Simulation summary

[PET-OMat-S (machine-learned potential)] κ-Co3AlC: atomic volume = 10.3 Å³/atom
[PBE] InGaAsSb in Pmm2, #25: atomic volume = 29.8 Å³/atom
[PBEsol] Mn5O8 in C2/m, #12 (remark: doubtful: this method may have relaxed the cell to another structure than the given one): atomic volume = 10.0 Å³/atom [experimental value: volume = 10.42 Å³/atom (diffraction)]
[PBEsol] beta-brass (CuZn) in Pm-3m, #221: atomic volume = 12.4 Å³/atom [experimental value: volume = 12.77 Å³/atom (diffraction)]
[CHGNet 0.3.0 (machine-learned potential)] PtNi3Al4 in R3, at 6 GPa: atomic volume = 12.7 Å³/atom
[PBEsol] BiTiO3 in R3m, #160: atomic volume = 12.3 Å³/atom
[LDA] nickel disilicide (NiSi2) in Fm-3m, #225, -0.75% biaxial strain parallel to (001): atomic volume = 12.6 Å³/atom [experimental value: unstrained NiSi2 (Fm-3m): volume = 13.17 Å³/atom (diffraction)]
[PET-OMat-S (machine-learned potential)] Mn2ZnS3 in C2/c, #15 (remark: not the ground state): atomic volume = 17.2 Å³/atom
[LDA] InGaN2 in P3m1, #156, -0.75% biaxial strain parallel to (0001): atomic volume = 12.9 Å³/atom
[PBEsol] WMoRu6 in P-6m2, -1% biaxial strain in the (0001) plane: atomic volume = 13.6 Å³/atom
[MACE-MPA-0 (machine-learned potential)] Na2InCrO4 in C2/m, #12, -0.75% biaxial strain parallel to (001): atomic volume = 11.8 Å³/atom
[LDA] TiMoN2 in Pmm2, #25: atomic volume = 9.4 Å³/atom
[PBE+U] Na2Cr6O13 in C2/m: atomic volume = 12.0 Å³/atom
[vdW-DF-C09] tungsten diarsenide (WAs2) in I4/mmm, #139: atomic volume = 18.0 Å³/atom
[PBE] LaNiGe in P21/c: atomic volume = 20.8 Å³/atom
[PBE+U] rock-salt NdSe in Fm-3m: atomic volume = 26.7 Å³/atom [experimental value: volume = 25.40 Å³/atom (diffraction)]
[r2SCAN] SiO2 in Cmcm, +1% biaxial strain in the (100) plane: atomic volume = 18.3 Å³/atom [experimental value: unstrained SiO2 (P3221): volume = 12.56 Å³/atom (diffraction)]
[PBE] ErTiFe11 in Imm2, #44: atomic volume = 12.9 Å³/atom
[PET-OMat-S (machine-learned potential)] Mn3Co3Ga2 in P-4m2, #115: atomic volume = 12.4 Å³/atom
[MACE-MPA-0 (machine-learned potential)] titanium orthosilicate (TiSiO4) in P2, #3: atomic volume = 16.1 Å³/atom
[optB88-vdW] Sn3S2Se4 in C2/m, #12, +0.5% biaxial strain parallel to (100): atomic volume = 26.7 Å³/atom
[rev-vdW-DF2] Sn2Ge2S3Se3 in C2/m, #12: atomic volume = 23.1 Å³/atom
[GFN1-xTB (tight binding)] InGa2As3 in I-4m2, #119, +1.6% biaxial strain parallel to (001): atomic volume = 24.8 Å³/atom
[SevenNet-0 (machine-learned potential)] Ti5Ge3 in P63/mcm, +1.5% uniaxial strain along [0001]: atomic volume = 16.4 Å³/atom [experimental value: unstrained Ti5Ge3 (P63/mcm): volume = 16.06 Å³/atom (diffraction)]